Simulation summary

[HSEsol] AsIn2Sb in No. 160: calculated band gap = 0.0 eV; vs experiment: InAs0.50Sb0.50 (alloy, zinc blende, F-43m): band gap 0.11 eV (film, 5 K, magneto-infrared transmission)
[rigid-ion Morse (force field)] O6Si2Ti in No. 21 (remark: without LO-TO splitting): top optical phonon = 1065 cm-1
[PET-OMAD-S (machine-learned potential)] CrMoO6, 2D slab, +0.5% biaxial strain in its plane: energy relative to the unstrained cell = 0.219 meV/atom, mean in-plane stress, positive in tension = 0.403 N/m
[PBEsol] orthorhombic Br3CsPb: volume = 37 Å³/atom; vs experiment: volume 39.66 Å³/atom (293 K, diffraction)